DFT results

Ba2TiRuO6 (space group P4/mmm) by DFT (PBE) -> energy of formation -2.43 eV/atom
HfZrTaN3 (space group P21/m) by DFT (PBE) -> volume 11.5 Å³/atom
rock-salt AgCl, +1.5% biaxial strain in the (110) plane by DFT (PBEsol) (remark: without LO-TO splitting) -> top optical phonon 128 cm-1; vs measured: unstrained AgCl (Fm-3m): highest zone-centre phonon 105 cm⁻¹ (290 K, far-infrared reflection)
Al3NAs2 (space group I-4m2) by PET-OMat-S (machine-learned potential) -> elastic constant C44 68.08 GPa, Poisson's ratio (Hill average) 0.250, Vickers hardness (empirical estimate) 8.193 GPa, longitudinal speed of sound in a polycrystal 6.611 km/s, transverse speed of sound in a polycrystal 3.814 km/s, elastic Debye temperature 479.6 K
TiSiO4 (space group F-43m), started as I-4 by rigid-ion Morse (force field) -> energy relative to the F-43m structure 0.00 meV/atom
RhCu (space group Cmmm), at 12 GPa by r2SCAN meta-GGA -> lattice constant a 2.654 Å, lattice constant b 4.384 Å, lattice constant c 4.262 Å, density 11.15 g/cm³, mean distance to the nearest neighbour 2.510 Å, shortest distance from Rh to another atom 2.510 Å
rutile TiO2 (space group P42/mnm), -3% biaxial strain in the (001) plane by Buckingham (force field) -> volume 9.7 Å³/atom; vs measured: unstrained TiO2 (P42/mnm): volume 10.41 Å³/atom (diffraction)
CsRbHfF6 (space group P3m1), +1% uniaxial strain along [11-20] by MACE-MPA-0 (machine-learned potential) -> energy relative to the unstrained cell 0.145 meV/atom, uniaxial stress, positive in tension 0.227 GPa